Crystal, Symmetry, System, Theory, Remark, Result, expt.
HfNiPtZn, "F-43m, No. 216", -, PET-OMat-S (machine-learned potential), without LO-TO splitting, highest optical phonon frequency at Γ 159 cm-1, -
SZn, "P3m1, No. 156", -, rev-vdW-DF2, -, computed minimum direct energy gap 2.011 eV, "SZn (zincblende, F-43m): band gap = 3.68 eV (300 K)"
Al2As3Ga, "I-4m2, No. 119", -, GFN1-xTB (tight binding), -, atomic volume 22.4 A^3/atom, -
trigonal BaSi2, P-3m1, at 4 GPa, r²SCAN, -, unit-cell edge length a 3.991 angstrom; unit cell dimension c 5.199 angstrom; calculated density 4.480 g cm⁻³; average nearest-neighbour interatomic distance 2.673 angstrom; shortest Ba–neighbor distance in the first coordination shell 3.255 angstrom; maximum first-shell Ba–neighbour separation r_max 3.255 angstrom, "BaSi2 (high-pressure form, EuGe2 type, P-3m1): a = 4.047, c = 5.33 Å (X-ray diffraction), density = 4.26 g/cm³"
ordered Ga0.5Al0.5P, "R-3m, No. 166", +1% biaxial strain in the (0001) plane, SOGGA, -, lowest optical-branch frequency at the BZ center (negative for an imaginary mode) 54.58 cm-1, -
Ca3AlN3, P4/mmm, -1% uniaxial strain along [001], GGA-PBEsol, -, lowest optical-branch frequency at the BZ center (negative for an imaginary mode) 118.8 cm-1, -
Ag2Al3Sr, "P6/mmm, No. 191", -, optB88-vdW, -, D(E) averaged from about 0.2 eV below to about 0.2 eV above E_F 0.312 states/eV per atom, -
BaO18Pb2V6, "C2, No. 5", +1.5% shear strain between [001] and [010], HSE06, -, lowest optical-branch frequency at the BZ center (negative for an imaginary mode) 23.34 cm-1, -
ordered MgSe0.8Te0.2, "R3m, No. 160", -, evGW0@r2SCAN, -, computed electronic band gap 3.31 eV, -
HfSbY, "P4/nmm, No. 129", -, PET-MAD-S 1.6 (machine-learned potential), without LO-TO splitting, highest optical phonon frequency at Γ 170 cm-1, -
As2Ga5P2Sb, "R3m, No. 160", at 6 GPa, GGA-PBEsol, -, lowest optical-branch frequency at the BZ center (negative for an imaginary mode) 33.16 cm-1, -
AgBiCu, "I4mm, No. 107", -, r²SCAN, -, D(E) averaged from about 0.2 eV below to about 0.2 eV above E_F 0.282 states/eV per atom; mean Fermi velocity ⟨v_F⟩ 11.28 10⁵ m/s, -
Ag2GaInTe4, "I-4, No. 82", at 8 GPa, r2SCANh, -, computed electronic band gap 1.64 eV, "AgGa0.5In0.5Te2 (alloy, I-42d): band gap = 1.12 eV (film, 295 K, optical absorption edge)"
AsHgP, "P3m1, No. 156", -, PET-OMAD-S (machine-learned potential), -, atomic volume 22.7 A^3/atom, -
AlBiLiO6Sc, "R3, No. 146", "+3% uniaxial strain along [1-100], other dimensions held", DD-r2SCANH, -, computed electronic band gap 3.34 eV, -
beta-Cu2HgI4, -, -1.5% uniaxial strain along [001], MACE-MPA-0+D3(BJ) (machine-learned potential), without LO-TO splitting, highest optical phonon frequency at Γ 137 cm-1, -
In4N2PSb, P3m1, -1% biaxial strain in the (0001) plane, HSE06, -, mean in-plane normal stress in the tension-positive convention -1.418 GPa, -
Al2RuY, "Cmcm, No. 63", -, PET-OMat-S (machine-learned potential), -, Hill shear modulus 31.85 GPa; VRH Young's modulus 85.22 GPa; ν (Hill average) 0.338; longitudinal sound velocity v_l (polycrystalline) 4.931 km/s; polycrystalline transverse sound velocity 2.441 km/s; θ_D^el 306.0 K, -
I2O4Pb3Te, "Amm2, No. 38", -, GGA-PBEsol, without LO-TO splitting, highest optical phonon frequency at Γ 560 cm-1, -
WNbS2Se2, P-6m2, -, PBEsol+DMFT, -, largest persistent d-electron local moment in the paramagnet 0.232 μB; largest instantaneous d-shell magnetic moment 1.707 μB; quasiparticle mass enhancement 1/Z 1.139, -
InGa3AsSb3, P3m1, -, r²SCAN, -, formation energy -0.22 eV per atom, -
Al2Hf, "P6/mmm, No. 191", -, vdW-DF3-opt2, -, lowest optical-branch frequency at the BZ center (negative for an imaginary mode) 141.9 cm-1, -
La3AlS, Pm-3m, on the lattice of La3ScS, r²SCAN, -, lowest optical-branch frequency at the BZ center (negative for an imaginary mode) -42.68 cm-1, -
AsGa2In2Sb3, "Pmm2, No. 25", +2% biaxial strain in the (100) plane, r²SCAN, -, elastic strain energy 7.935 meV/atom; mean in-plane normal stress in the tension-positive convention 2.052 GPa, -